First-principles data

Within N12-SX, In3AlP2Sb2 (space group Amm2) is found to have a calculated direct band gap of 0.800 eV.
VAu5Ag2 (space group I4/mmm) was studied in LDA, where its average DOS within approximately ±0.2 eV of the Fermi level equals 0.711 states/eV per atom, its degree of spin polarisation around E_F equals 51.68 %, its maximum spin magnetic moment on a single atom equals 2.048 Bohr magnetons and its m_L (most magnetic element) equals 0.094 Bohr magnetons.
TaMo (space group C2/m) was studied in r²SCAN, where its lattice parameter a equals 9.695 Å, its b equals 4.538 Å, its unit cell dimension c equals 5.525 Å, its D_calc equals 13.76 g cm⁻³, its average nearest-neighbor distance equals 2.749 Å and its conventional unit cell angle β equals 124.4 deg.
C9H6CrO3 (space group P21/m) was studied in HSE06+D3, where its calculated energy band gap equals 4.30 eV.
Ag3TlZrS4 (space group P-43m) was studied in WC, where its calculated direct band gap equals 2.396 eV.
Within MACE-MPA-0 (machine-learned potential), In6C3N2 (space group R-3m) is found to have a mean atomic volume of 17.0 A^3/atom.
BaAg2GeSSe3 (space group Cm) (under uniaxial strain of -2.25% in the [100] direction, other dimensions fixed) was studied in SevenNet-0 (machine-learned potential), where its strain energy per atom equals 1.411 meV/atom and its uniaxial stress (tension positive) equals -0.760 GPa.
LaPtAu2 (space group C2/c) (at 3 GPa) was studied in rMS-RPBEl, where its average DOS within approximately ±0.2 eV of the Fermi level equals 0.441 states/eV per atom.
Ta2CrFeRu2 (space group C2/m) (under uniaxial strain of +1.5% in the [100] direction) was studied in MACE-MPA-0 (machine-learned potential), where its mean atomic volume equals 14.7 A^3/atom.
Within optPBE-vdW, VPtAl (space group P63/mmc) (magnetic moments reversed on every other (10-10) plane) (remark: doubtful) is found to have a maximum spin magnetic moment on a single atom of 0.674 Bohr magnetons.
Within PBEsol, Mo3IrPtAl3 (space group P3) (ordered P3 structure with 50% unlike-atom pairs) is found to have an average DOS within approximately ±0.4 eV of the Fermi level of 0.808 states/eV per atom and an energy relative to the R3 ordering of -4.279 meV/atom.
Within r2SCAN+rVV10, Sn4H8N2S2 (space group C2/c) (-1% biaxial strain parallel to (001)) is found to have a mean atomic volume of 16.1 A^3/atom.
Within HSE06, C6H14N8NiO2 (space group P21/c) (at 2 GPa) is found to have a calculated direct band gap of 3.028 eV.
Within ADP (force field), Nb (space group Fd-3m) is found to have a Θ_D (elastic) of 307.9 K. Measurements on Nb (Im-3m) find a Debye temperature of 276 K (calorimetric, low-temperature limit).
Within PET-MAD-S 1.6 (machine-learned potential), V5Zn2Al (space group I4/mmm) is found to have an E_form of -0.12 eV atom⁻¹.
Within r²SCAN, Ca3WO6 (space group P21/c) (+0.5% biaxial strain in the (100) plane) is found to have a calculated energy band gap of 3.59 eV. In the lab, unstrained Ca3WO6 (P21/c) shows a band gap of 3.6 eV (powder, diffuse reflectance).
Fe2AlB2 (space group Cmmm) (+2.4% biaxial strain in the (001) plane) was studied in PBEsol, where its average DOS within approximately ±0.2 eV of the Fermi level equals 0.602 states/eV per atom, its degree of spin polarisation around E_F equals -8.54 %, its maximum spin magnetic moment on a single atom equals 1.079 Bohr magnetons, its strain energy per atom equals 14.29 meV/atom and its average in-plane normal stress (+ tensile, − compressive) equals 10.04 GPa. As measured, unstrained Fe2AlB2 (orthorhombic Fe2AlB2 type, Cmmm) has an ordered moment of 1 μB (powder, for Fe, magnetometry).
Within r2SCAN+rVV10, TaPt (space group Pmma) is found to have a mean atomic volume of 16.0 A^3/atom.
Within HISS, C7H4Cl2O (space group P21) (ε_biax = +3% in the (001) plane, all other strains zero) is found to have an effective mass of electrons of 3.63 mₑ.
Pt3SSe3Te2 (space group Cm) (+2% biaxial strain parallel to (001)) was studied in rev-vdW-DF2, where its average DOS within approximately ±0.2 eV of the Fermi level equals 0.325 states/eV per atom, its strain energy per atom equals 8.646 meV/atom and its average in-plane normal stress (+ tensile, − compressive) equals 3.027 GPa.
Ge3Si3C4 (space group Imm2) was studied in GFN1-xTB (tight binding), where its mean atomic volume equals 13.9 A^3/atom.
Within r2SCAN50, K2AgCuTe2 (space group P-6m2) is found to have a mean atomic volume of 30.3 A^3/atom.
Sn3GeO8 (space group Pmmm) (+1% biaxial strain parallel to (010)) was studied in PBEsol, where its effective mass of electrons equals 0.16 mₑ.
Sr2RhZnN (space group P4/mmm) was studied in PBEsol, where its lattice parameter a equals 5.320 Å, its unit cell dimension c equals 3.778 Å, its D_calc equals 5.552 g cm⁻³ and its average nearest-neighbor distance equals 2.472 Å.